* rhombohedral Ti<sub>2</sub>N (space group R-3m): rSCAN (remark: doubtful: it includes the strain energy of another functional's geometry) E<sub>f</sub> -1.40 eV atom⁻¹; vs lab value: Ti2N (P42/mnm): formation enthalpy -397.4 kJ/mol (handbook value quoted as experimental)
* trigonal MgGeN<sub>2</sub> (space group P3m1): PBEsol compression modulus 139 GPa
* GeHf5N8 (space group F-43m): LDA Δn (n<sub>e</sub> − n<sub>o</sub>) 0.000
* cubic Cs<sub>2</sub>LiIrC<sub>6</sub>N<sub>6</sub> (space group Fm-3m): PBEsol electron effective mass 0.55 m₀
* trigonal SnReS<sub>2</sub>Se<sub>2</sub> (space group P3m1), +1% biaxial strain in the (0001) plane: rev-vdW-DF2 V/N 22.1 Å³ per atom
* tetragonal TaSiC<sub>2</sub> (space group P-4m2): r²SCAN DOS at the Fermi level 0.494 states/eV per atom, Fermi velocity averaged over the Fermi surface 4.172 10⁵ m/s
* ZnMnTe2 (space group P-3m1): LDA (remark: not the ground state) E<sub>f</sub> -0.04 eV atom⁻¹
* orthorhombic In<sub>4</sub>Al<sub>2</sub>P<sub>3</sub>As<sub>3</sub> (space group Pmm2), -1% biaxial strain in the (001) plane: HSE06@PBE calculated lowest direct band-gap energy E<sub>dir</sub> 1.397 eV
* trigonal TiSn<sub>2</sub>S<sub>5</sub>Se (space group P3m1): r2SCAN+D3(BJ) D<sub>calc</sub> 4.340 g/cc, nearest-neighbor distance averaged over all atoms 2.538 Å, cell parameter a 3.614 Å, length of lattice vector c 17.75 Å, mean distance between the titanium site and the 6 closest atoms 2.468 Å
* MoS<sub>2</sub>, 2D sheet: r²SCAN cell parameter a 3.183 Å, nearest-neighbor distance averaged over all atoms 2.406 Å, thickness between the outermost atoms 3.105 Å, minimum first-shell distance around S 2.406 Å, longest S bond length in the first coordination shell 2.406 Å
* SrNbO3 (space group Pnma), +3.6% shear strain between [010] and [100]: revTPSS calculated band gap 0.00 eV
* tetragonal WO<sub>3</sub> (space group P4/nmm): PBEsol calculated band gap 0.57 eV; vs lab value: WO3 (P21/c): band gap 2.7 eV (indirect)